| formula | space group | system | method | remark | result | experiment |
|---|---|---|---|---|---|---|
| rhombohedral BaBiO3 | - | biaxially strained by +1.5% in the (11-20) plane | DFT (PBEsol) | - | ⟨σ∥⟩ (tension positive) 1.838 GPa | - |
| Sc2O3 | No. 12 | - | r2SCAN meta-GGA | doubtful: two programs disagree under PBEsol | length of lattice vector a 11.82 Å | - |
| Sr2Au2ZnSi5 | Amm2 | +0.5% uniaxial strain along [100] | HSE06 hybrid DFT | - | computed energy band gap 0.0 eV | - |
| Te | P41 | - | HISS | - | computed energy band gap 0.9 eV | Te (P3221): band gap = 0.33 eV |
| SnPtS4 | No. 10 | - | HSE03 | - | computed min. direct gap 0.477 eV | - |
| KGaTe2 | No. 140 | - | r2SCAN meta-GGA | - | lowest optical phonon frequency at Γ (imaginary shown as negative) 60.67 cm-1 | - |
| FeSi-type RuSi | P213 | +1% uniaxial strain along [110] | r2SCAN meta-GGA | - | lowest optical phonon frequency at Γ (imaginary shown as negative) 165.2 cm-1 | - |
| NaBO2 | I-42d | - | HSE06+BSE | - | binding energy of the lowest Q = 0 exciton 1.036 eV; excitation energy of the lowest-lying bright excitonic state 7.373 eV; n at 589 nm including e–h interaction 1.676 | NaBO2 (R-3c): refractive index = 1.57 (at 589 nm, middle principal value) |
| Al2BiAsTe4 | No. 10 | - | BEEF-vdW | - | E_f 0.0 eV/atom | - |
| ScAl3 | No. 166 | using the YAl3 cell parameters | HSE06 hybrid DFT | - | electronic density of states near the Fermi level (within about 0.4 eV) 0.329 states/eV per atom | - |
| ScBr2I | No. 194 | - | DFT (PBEsol) | - | mean atomic volume 31 Å³ per atom | - |
| InGaAl2P4 | No. 38 | (001) biaxial strain, ε∥ = +1%, ε⊥ = 0 | DFT-LDA | - | computed energy band gap 1.2 eV | - |